Simulation summary

Sc3AlN4 (C2/m), (010) surface, 7.7 Å film; r2SCAN+D3(BJ) (remark: doubtful: it includes the strain energy of another functional's geometry); surface energy per unit area 3.3 J/m^2
zirconia (#164), point defect N_O, N doping level: 8.33%; HSE06@PBE; calculated widest band gap in the vicinity of the Fermi level 2.630 eV; calculated electronic gap between occupied and empty levels 1.988 eV; total spin magnetic moment of the cell 1 μ_B; maximum atom-resolved spin moment 0.263 μ_B; vs expt.: undoped ZrO2 (phase not stated): band gap 5.6 eV
B20 cobalt monogermanide; DFT-PBE; formation energy from the elements -0.2 eV per atom
bismuth telluride (#166), ultrathin sheet, 3 layers thick; vdW-DF-cx; calculated min. direct gap 0.454 eV; vs expt.: bulk Bi2Te3 (R-3m): smallest direct gap 0.18 eV
ordered Hf0.8Zr0.2S2 (#12), ultrathin sheet, layer count 1; DFT (LDA); electron affinity χ 5.4 eV
(111)-oriented aluminum surface (#225), slab thickness = 14.0 Å; DFT-PBE; N(E) within ~0.2 eV of EF 0.467 states/eV per atom
CdO, (001) film, about 7 Å thick, with Cu for the outermost Cd; DFT-PBEsol; mean distance to the closest neighbouring atom 2.121 Å; vertical height h between the lowest and highest atoms 4.353 Å; nearest-neighbor distance between a substituted site and the rest of the film 2.066 Å
ordered GeS0.5Se0.5 (#11), ultrathin sheet, 4 layers thick; HSE06@PBE; ionization potential 5.0 eV; vs expt.: GeS0.5Se0.5 (alloy, Pnma): ionisation energy 5.6 eV (XPS)
(010)-oriented orthorhombic barium chloride surface, slab thickness = 9.4 Å; DFT-PBEsol; surface energy per unit area 0.3 J/m^2
ordered Ga0.875Al0.125P0.375As0.625 (#6); PET-MAD-S 1.6 (machine-learned potential); atomic volume 22 Å³ per atom
Hf2TiC3 (#71); DFT-PBEsol; unit cell dimension a 3.192 Å; unit-cell edge length b 4.521 Å; lattice parameter c 9.562 Å
GaAl2B5N8 (#6); PET-OMAD-S (machine-learned potential); atomic volume 8 Å³ per atom
cubic double perovskite Ba2NaOsO6, point defect Rb_Ba, on 1 of 8 sublattice sites; DFT-r2SCAN (remark: doubtful); N(E) within ~0.4 eV of EF 0.302 states/eV per atom; DOS spin polarization near EF 70.25 %; total spin magnetic moment of the cell 2.907 μ_B
ZB gallium arsenide; SCAN (remark: doubtful: it includes the strain energy of another functional's geometry); formation energy from the elements -0.4 eV per atom; vs expt.: formation enthalpy -71 kJ/mol (298 K)
ZrSn2S3Se3 (#8), ultrathin sheet, 2 layers thick; PBE0@PBE; calculated min. direct gap 2.173 eV
(110)-oriented fcc rhodium surface, slab thickness = 8.0 Å; SevenNet-0 (machine-learned potential); surface energy per unit area 2.0 J/m^2